Within optB86b-vdW, HgPd2 (P-3m1) is found to have a mean atomic volume of 16.8 Å3/atom.
Within DFT (r2SCAN), indium sulphide (Cm) is found to have a mean atomic volume of 23.9 Å3/atom. Measurements on In2S3 (R-3c) find a volume of 21.83 Å³/atom (diffraction).
Within r2SCAN+rVV10, Y3Ca2Se4I2 (P-3m1) is found to have a mean atomic volume of 27.7 Å3/atom.
Within DFT (PBEsol), Y2Cd14Ga3 (R-3m) is found to have a mean atomic volume of 21.0 Å3/atom.